Calculated properties

1. NaTlCdTe2 [C2/m], Li substituting for Cd, 1 in 6: AM05 calculated widest gap in the density of states around E_F 1.066 eV, calculated energy gap between occupied and unoccupied states 0.000 eV
2. triclinic Sc₅GeTe₅ [#2], tellurium-site bromine (site 3 of 3), 1 in every 15 substituted: LDA mean density of states in a window of roughly ±0.4 eV centred on E_F 0.366 states/eV per atom
3. orthorhombic Sr₃Cu₂O₅ [#71], oxygen-site fluorine (site 2 of 3), 1 in every 25 substituted: PBEsol substitutional energy -1.62 eV
4. monoclinic CuAsF₅ [#15], fluorine-site oxygen (next to 1 As), 1 in every 20 substituted: PBEsol+DMFT (remark: not the ground state) maximum PM-phase persistent d-shell moment 1.013 μ_B, maximum instantaneous local moment of a d shell 1.113 μ_B
5. orthorhombic Ge₃C₂(110) [#44], d_slab = 8.1 Å: HSE06 calculated minimum direct energy gap 0.693 eV
6. Sn4GeTe5 [I4], (100) surface, 4.9 Å film: HSE06 ionization potential 4.57 eV
7. triclinic Ir₄SeO₇ [#1], widely separated impurity pair: WC mean density of states in a window of roughly ±0.4 eV centred on E_F 0.512 states/eV per atom
8. tetragonal WPt₅Zn₄(110) [#123], d_slab = 3.9 Å: PBEsol γ_surf 2.11 J m⁻²
9. tetragonal BaAgGaGe₂(100) [#119], d_slab = 9.2 Å: LDA calculated band gap E_g 0.00 eV
10. TaW2Mo8 [C2/m]: EAM (force field) (remark: without LO-TO splitting) highest optical phonon frequency at Γ 261 cm⁻¹
11. orthorhombic BaSiO₃, silicon-site germanium, 25% Ge doping: rSCAN calculated widest gap in the density of states around E_F 4.789 eV, calculated energy gap between occupied and unoccupied states 4.789 eV
12. trigonal Ba₃ZrTi₂O₉ [#164]: r²SCAN calculated widest gap in the density of states around E_F 2.554 eV, calculated energy gap between occupied and unoccupied states 2.554 eV
13. tetragonal CoNi₃ [#139]: PBEsol net magnetic moment μ 0.91 μ_B/atom [experimental value: CoNi3 (alloy, Fm-3m): saturation moment per atom = 0.9625 μB (magnetic induction)]
14. tetragonal TaPd₆Zn [#123]: HSE06 atomic volume 14.9 Å^3/atom
15. orthorhombic Pd₃ZnO₆ [#65], neutral palladium vacancy (4-fold site), supercell size: 40 atoms, reference: pure elements: HSE06 (remark: doubtful: it includes the strain energy of another functional's geometry) formation energy 4.70 eV
16. tetragonal GeTe₂ [#82], germanium-site gallium, 1 in every 10 substituted: LDA (remark: doubtful: it includes the strain energy of another functional's geometry) substitutional energy -0.81 eV
17. TaMoS3Te [Pm]: r2SCAN+D3(BJ) mean density of states in a window of roughly ±0.4 eV centred on E_F 0.324 states/eV per atom
18. hexagonal YPtP(11-20) [#187], d_slab = 6.1 Å: LDA (remark: doubtful: it includes the strain energy of another functional's geometry) γ_surf 1.73 J m⁻²
19. hexagonal Zr₅Si₄ [#193], neutral silicon vacancy (8-fold site), 36-atom simulation cell, Si-rich chemical potentials: HSE06 (remark: doubtful: it includes the strain energy of another functional's geometry) formation energy 1.17 eV
20. trigonal CoNi₄Cu₃ [#156]: MACE-MPA-0 (machine-learned potential) bulk elastic modulus 167 GPa
21. rhombohedral Pd₃AuSb₈(0001) [#148], d_slab = 11.3 Å: LDA (remark: doubtful: it includes the strain energy of another functional's geometry) γ_surf 1.11 J m⁻²
22. X1-Lu₂SiO₅: HSE06 cell parameter a 9.094 Å, b 6.630 Å, cell parameter along the c axis 6.656 Å, β angle of the conventional unit cell 101.2 ° [experimental value: a = 8.987, b = 6.706, c = 6.595 Å (X-ray diffraction, on the paper's own axes)]
23. tetragonal ordered LaAg₂In₀.₅Ga₁.₅ [#115], indium-site tin, 1 in every 4 substituted: HSE06 mean density of states in a window of roughly ±0.4 eV centred on E_F 0.478 states/eV per atom
24. γ-CsPbI₃(001) [#62], d_slab = 8.8 Å: HSE12 (remark: doubtful: it includes the strain energy of another functional's geometry) γ_surf 0.11 J m⁻²
25. monoclinic HfTiVS₄Te₂ [#8]: MS-PBEl net magnetic moment μ 0.22 μ_B/atom
26. CuAl₂O₄ spinel: MACE-MPA-0 (machine-learned potential) atomic volume 9.7 Å^3/atom [experimental value: volume = 9.33 Å³/atom (diffraction)]
27. trigonal Al₂GaB₃N₆ [#157], neutral boron vacancy, supercell size: 36 atoms, reference: pure elements: r²SCAN formation energy 6.51 eV
28. tetragonal MoPt₉Cu₂ [#123], neutral molybdenum vacancy, supercell size: 48 atoms, reference: pure elements: SevenNet-0 (machine-learned potential) formation energy 1.91 eV
29. rhombohedral Li₂HCl(11-20) [#166], d_slab = 15.0 Å: PBEsol E_vac − E_CBM 1.77 eV
30. SrHfP2 [R3m]: PBEsol mean density of states in a window of roughly ±0.2 eV centred on E_F 0.190 states/eV per atom, average Fermi velocity 5.213 10⁵ m/s, Voigt–Reuss–Hill shear modulus 46.19 GPa, Young's modulus (Voigt–Reuss–Hill average) 116.5 GPa, elastic stiffness coefficient c11 128.6 GPa, elastic stiffness coefficient c12 50.82 GPa
31. hexagonal AmCl₃ [#176]: TASK (remark: doubtful) mean density of states in a window of roughly ±0.2 eV centred on E_F 1.419 states/eV per atom, near-E_F spin polarization 100 %
32. orthorhombic LaNi₂GeN(100) [#63], d_slab = 3.7 Å: PBEsol+DMFT maximum PM-phase persistent d-shell moment 0.116 μ_B, maximum instantaneous local moment of a d shell 1.065 μ_B, quasiparticle mass renormalization 1.363